Crystal, Symmetry, System, Method, Remark, Theoretical lowest direct bandgap [eV], measured
MgO, -, under 4.5 GPa, r²SCAN, -, 5.987, MgO (Fm-3m) at ambient pressure: band gap 7.7 eV (approximate)
CdSiO3, Pmn21, at 2 GPa, HSE, -, 3.613, "CdSiO3 (P21/c) at ambient pressure: band gap 5.1 eV (powder, 10 K, synchrotron UV-VUV luminescence excitation edge)"
Cd₂MgS₃, I-4m2, -, GGA-PBE, -, 1.656, -
SnSi₅C₆, Cm, -3.6% equibiaxial strain in (001), HSE, -, 3.445, -
NaBiTi2O6, P4mm, +1% biaxial strain in the (001) plane, r²SCAN, -, 2.843, "unstrained Bi0.5Na0.5TiO3 (rhombohedral perovskite, R3c): band gap 3.3 eV"
MgPbSe₂, R-3m, under 1 GPa, HSE, -, 1.508, -
TaAlO₄, Cmmm, -, HSE06@PBE, -, 3.776, -
ZrSi3O8, P2/m, -, GGA-PBE, -, 1.331, -
beta-Si₃N₄, -, -, GGA-PBEsol, -, 4.334, "Si3N4 (γ, spinel, Fd-3m): band gap 5.05 eV"
YTaO4, P-4m2, -, GGA-PBEsol, -, 2.787, "YTaO4 (C2/c): optical gap 5.0 eV (single crystal, absorption edge from Tauc plots of polarized transmittance)"
LaYO3, P3m1, -3.6% biaxial strain in the (11-20) plane, GGA-PBEsol, -, 4.189, -
Mg₂SSe, P6₃mc, -, LAK, -, 3.855, -
KLiH2S2, P-4m2, at 16 GPa, GW (G0W0 from LDA), -, 3.461, -
Ca₂BaAs₂, P-3m1, -, HSE06@PBE, -, 2.219, -
WMo₃S₈, Pmm2, -, GFN1-xTB (tight binding), doubtful: it relaxed to a cell whose proportions differ from the given one's by over 8%, 1.248, -
AlGa₂As₃, Imm2, "ε = +1.6% along [010], all other strain components zero", HSE06@PBE, -, 1.460, -